Simulation summary

Crystal & Symmetry & Method & Remark & Result & experimental value \\
\hline
Sr2CaO3 & P-3m1 & PBEsol+D3 & - & calculated smallest direct gap 3.475 eV & - \\
TiS$_2$ & Pa$\bar{3}$, No. 205 & GGA-PBEsol & - & volume 17.4 Å³/atom & TiS2 (C2/m): volume 39.12 Å³/atom (diffraction) \\
CaV$_2$O$_6$ & C2/m, No. 12 & HSE06 & - & calculated smallest direct gap 4.484 eV & - \\
beta-BeO & - & r²SCAN+D3(BJ) & - & volume 7.0 Å³/atom & volume 6.97 Å³/atom (diffraction) \\
Zr$_2$PdCu$_3$In$_2$ & P$\bar{4}$m2, No. 115 & GGA-PBEsol & - & lowest optical phonon at the zone centre (negative if imaginary) 53.42 cm⁻¹; resistivity from phonons at 300 K (in the basal plane) 19.90 μΩ cm; resistivity from phonons at 300 K (along c) 19.50 μΩ cm; electron-phonon coupling constant λ 0.227; electrons' mean free path at 300 K 10.73 nm & - \\
MgLuNi2P2 & P-3m1 & HSEsol & - & volume 14.8 Å³/atom & - \\
ScGaN$_2$ & R3m, No. 160 & GGA-PBEsol & without LO-TO splitting & highest zone-center phonon frequency 688 cm-1 & - \\
HfRhAu$_2$ & P4/mmm, No. 123 & optB88-vdW & - & density of states within about 0.2 eV of the Fermi level 0.888 states/eV per atom; mean Fermi velocity 2.585 10⁵ m/s & - \\